Computed values

Ga₂ZnSiO₆ (space group P3̄m1), constrained to the ZnGa₂GeO₆ lattice; HSE06+D3(BJ); calculated bandgap energy: 2.00 eV
Ga4GeAs2Se (space group I-42m); evGW@r2SCAN; calculated bandgap energy: 1.57 eV
InAuTe₄ (space group C2/m), ε_biax = -3% in the (001) plane; HSE06; calculated bandgap energy: 0.00 eV
Pt₄HfS₁₀ (space group C2/m); GW (G0W0@r2SCAN); calculated bandgap energy: 1.63 eV
Mo3Si4 (space group I4/mmm); HSE06; calculated bandgap energy: 0.00 eV
CuZnCa (space group P4/nmm); HSE06; calculated bandgap energy: 0.00 eV
W₆TaTi (space group Amm2); LDA (VWN); calculated bandgap energy: 0.00 eV
AlIn₆Sb₇ (space group R3m); HSE06; calculated bandgap energy: 0.52 eV
Au2Ga2Se3Te (space group R3m); rev-vdW-DF2; calculated bandgap energy: 0.00 eV
ordered ZnSe₀.₅Te₀.₅ (space group P4̄m2); HSE06; calculated bandgap energy: 1.96 eV [experiment: ZnSe0.5Te0.5 (alloy, F-43m): band gap = 2.12 eV]
α-platinum(IV) oxide (space group P6₃mc), ε_biax = -2% in the (0001) plane; LDA; calculated bandgap energy: 1.46 eV [experiment: PtO2 (P-3m1): band gap = 1.8 eV (nanostructure, quoted from Jin et al.)]
BiCdSrF (space group P4/nmm), +2% strain along the [110] axis, no transverse cell relaxation; DSH; calculated bandgap energy: 0.97 eV